First-principles data

crystal  symmetry  method  remark  result  lab value
rock-salt rubidium fluoride  -  PBEsol  without LO-TO splitting  highest zone-center phonon 150 cm⁻¹  highest zone-centre phonon = 156 cm⁻¹ (far-infrared reflection)
Ir2Al3  I4/mmm, no. 139  TM  -  density of states within about 0.2 eV of the Fermi level 0.626 states/eV per atom  -